crystal, space group, system, functional, remark, result, observed
Ag4AlIn3Sc4, Imm2, -, OFR2, -, density of states within about 0.4 eV of the Fermi level 0.675 states/eV per atom, -
Si8TaTi3, C222, -, r²SCAN, -, density of states within about 0.4 eV of the Fermi level 0.267 states/eV per atom; highest zone-centre vibration of the computed cell 436.1 cm⁻¹; energy of mixing from TiSi2 and TaSi2 in the Fddd structure -15.71 meV/atom, -
MgTa2O5, Cmcm, -, LDA, -, density of states within about 0.4 eV of the Fermi level 0.142 states/eV per atom, -
Ge3PbTe8, P422, -, optB86b-vdW, -, density of states within about 0.4 eV of the Fermi level 0.267 states/eV per atom, -
BCo2, I4/mcm, -, HSE06, -, density of states within about 0.4 eV of the Fermi level 0.231 states/eV per atom; spin polarisation near the Fermi level -27.10 %; highest zone-centre vibration of the computed cell 684.5 cm⁻¹; largest spin moment on one atom 1.659 μB, "ordered moment 0.8 μB (tetragonal CuAl2-type, for Co)"
ordered ZrSe1.5Te0.5, P-6m2, on the lattice of Nb2Se3Te, r2SCAN+rVV10, -, density of states within about 0.4 eV of the Fermi level 0.491 states/eV per atom, -
HfSe7TeW3, P3m1, -, vdW-DF-cx, -, density of states within about 0.4 eV of the Fermi level 0.183 states/eV per atom, -
Ag6Se6Te, R-3m, -, HISS, -, density of states within about 0.4 eV of the Fermi level 0.255 states/eV per atom, -
Al2In4NSb5, Pm, -, MS-B86bl, -, density of states within about 0.4 eV of the Fermi level 0.161 states/eV per atom, -
TiTaSi, I4/mmm, -, r2SCAN+SOC, -, density of states within about 0.4 eV of the Fermi level 0.560 states/eV per atom, -
TaTi5C4Si2, P3m1, -, r²SCAN, -, density of states within about 0.4 eV of the Fermi level 0.293 states/eV per atom, -
GeP2, Pa-3, -, LDA (VWN), -, density of states within about 0.4 eV of the Fermi level 0.275 states/eV per atom, -
HfSe6Te2Zr3, P3m1, -1.5% biaxial strain in the (0001) plane, LDA, -, density of states within about 0.4 eV of the Fermi level 0.239 states/eV per atom, -
C16 NiZr2, -, -, LDA (VWN), -, density of states within about 0.4 eV of the Fermi level 1.163 states/eV per atom, -
CrMoV10, C2/m, -, HSE06, doubtful: it relaxed to a cell whose proportions differ from the given one's by over 8%, density of states within about 0.4 eV of the Fermi level 0.829 states/eV per atom, -
CoNb5, P2/m, -, LDA, -, density of states within about 0.4 eV of the Fermi level 1.035 states/eV per atom, -